First-principles data

Compound	Space group	Case	Method	Remark	Result	measured
Re2Se3Te	P3m1	-	MACE-MPA-0 (machine-learned potential)	doubtful: it includes the strain energy of another functional's geometry	formation energy 0.01 eV per atom	-
BiSbSeTe2	Cm	ε_biax = +3% in the (001) plane	PBE+D3(BJ)	-	largest Se–ligand distance in the first coordination shell 3.129 Å; ε_⊥ (normal to the (001) plane) -2.342 %	-
δ-NbN	-	-	DFT (PBEsol)	-	mass per unit volume 8.465 g/cm3; mean nearest-neighbour distance 2.189 Å; unit-cell parameter a 4.378 Å; average distance from the Nb site to its 6 nearest neighbors 2.189 Å	density 8.41 g/cm³ (fcc, from lattice parameter), a = 4.41 Å (NaCl type (B1))
AgMo	Cmmm	[100] axis strained uniaxially by +1.2%	DFT (PBEsol)	without LO-TO splitting	highest-frequency Γ mode without LO–TO splitting 211 cm^-1	-
WMoS4	-	sheet, -1.5% biaxial strain in its plane	GLLB-SC	-	calculated E_gap 2.57 eV	-
WIn6O12	R-3	ε_biax = -1.5% in the (0001) plane	DFT (PBEsol)	-	average volume per atom 12.1 A^3/atom	unstrained WIn6O12 (R-3): volume 12.19 Å³/atom (diffraction)
Sn2CdMgO4	P4mm	-	rev-vdW-DF2	-	average volume per atom 15.4 A^3/atom	-
wurtzite AlN	P6_3mc	lattice parameters set to GaN values	DFT (PBEsol)	-	static ε_r 9.6	unstrained AlN (wurtzite, P63mc): static permittivity 9 (at 1 MHz)
SiGe7	Pmm2	ε_biax = +0.5% in the (001) plane	Tersoff (force field)	-	average volume per atom 22.4 A^3/atom	-
SnGe3Se2Te2	Pm	-	rVV10	without LO-TO splitting	highest-frequency Γ mode without LO–TO splitting 189 cm^-1	-
BiFeO3	R3c	-	PW91	not the ground state	magnetic moment 0.63 μB per atom	BiFeO3 (perovskite): saturation moment per atom 0.01 μB (in a saturating field, 5 K, weak ferromagnetism of canted antiferromagnet, epitaxial film, SQUID magnetometry)
GeSi3	Pmn2_1	ε_biax = +1.5% in the (001) plane	r2SCAN meta-GGA	-	average volume per atom 21.1 A^3/atom	-
hexagonal La2O3	P-3m1	[0001] axis strained uniaxially by +1%	DFT (PBE)	-	unit-cell parameter a 3.928 Å; unit-cell parameter c 6.244 Å; mass per unit volume 6.484 g/cm3; mean nearest-neighbour distance 2.441 Å; d_min(La–first shell) 2.365 Å; largest La–ligand distance in the first coordination shell 2.746 Å	unstrained La2O3 (D5_2 type, P-3m1): a = 3.94, c = 6.14 Å; unstrained La2O3 (P-3m1): density 6.51 g/cm³ (approximate)
Cs2BrI	P4/mmm	-	DFT (PBE)	doubtful	hole eff. mass (directional harmonic avg.) 1.305 m_e	-
FeLiS2	C2/m	-	vdW-DF-cx	not the ground state	magnetic moment 0.00 μB per atom	-
HfZrBa2O6	P4/mmm	-	DFT (PBEsol)	-	mass per unit volume 7.319 g/cm3; mean nearest-neighbour distance 2.253 Å; unit-cell parameter a 4.172 Å; unit-cell parameter c 8.347 Å; average distance from the Hf site to its 4 nearest neighbors 2.079 Å	-
CdPbS2	P3m1	pressure: 1.5 GPa	DFT (PBE)	-	average volume per atom 29.6 A^3/atom	-
willemite-II Si3N4	-	-	r2SCAN meta-GGA	-	average volume per atom 9.5 A^3/atom	Si3N4 (P63/m): volume 10.39 Å³/atom (150 K, diffraction)
PbSiSb2	P3m1	lattice parameters set to PbSiBi2 values	DFT (PBEsol)	-	mean nearest-neighbour distance 2.778 Å; average distance from the Sb site to its 8 nearest neighbors 3.299 Å	-
NbWMo2S8	Cm	-2.4% uniaxial strain along [010]	PBE+D3(BJ)	-	average volume per atom 17.1 A^3/atom	-
T′-CuPr2O4	-	ε_biax = +0.8% in the (001) plane	DFT (PBE)	-	D(E) averaged from about 0.2 eV below to about 0.2 eV above E_F 1.736 states/eV per atom; spin polarization around the Fermi energy 95.39 %; highest spin magnetic moment among all atomic sites 1.712 Bohr magnetons; energy relative to the unstrained structure 1.697 meV per atom; average in-plane normal stress (+ tensile, − compressive) 2.910 GPa	unstrained CuPr2O4 (I4/mmm): ordered moment 0.4 μB (for Cu, neutron diffraction)
TlCsBr3	Pm-3m	[110] axis strained uniaxially by +1.5%	PBE+D4	-	D(E) averaged from about 0.2 eV below to about 0.2 eV above E_F 0.233 states/eV per atom; energy relative to the unstrained structure 0.480 meV per atom; uniaxial stress (tension positive) 0.261 GPa	-
MgFeCr4O8	Imm2	+0.75% uniaxial strain along [100]	DFT (PBE)	-	largest Fe–ligand distance in the first coordination shell 1.990 Å; average strain perpendicular to the loading direction -0.261 %	-
LiNaS2	P6_3/mmc	ε_biax = -1.5% in the (0001) plane	HSE06@PBE	-	calculated E_gap 1.86 eV	-